## cubic TaCo6Be (space group #225)
r2SCAN results
bulk modulus: 206 GPa

## rhombohedral Ba3(AsO4)2 (space group #166)
HSE06 results
volume: 15.9 Å³/atom
experiment: volume = 15.63 Å³/atom (diffraction)

## tetragonal Pd2AuAl (space group #123)
r2SCAN results
bulk modulus: 166 GPa

## cubic Th3Pt3Sb4 (space group #220), V_Sb center
the study of a defect in HSE06 (on r2SCAN's structures) results
defect's donor level by HSE06, below the conduction-band bottom: 0.66 eV
defect's acceptor level by HSE06, above the valence-band top: 0.86 eV
defect's deepest level by HSE06, from the nearer band edge: 0.66 eV

## orthorhombic SnF2 (space group #60)
a fit to the RPA's screening (on r2SCAN's bands) results
inverse range of the screening: 1.24 Å⁻¹

## rhombohedral Sr3Mg4ON4 (space group #166)
r2SCAN+U ΔSCF, scaled to measurement results
estimated energy of Ce³⁺'s lowest 4f-5d absorption: 1.95 eV

## cubic Ti2FeRh (space group #225), neutral V_Fe center, Fe-rich conditions
r2SCAN results
defect formation energy: 1.14 eV

## ζ-Nb2O5
PBEsol results
density: 5.25 g/cm³
energy above competing phases: -59 meV/atom
experiment: density = 5.29 g/cm³ (B, X-ray)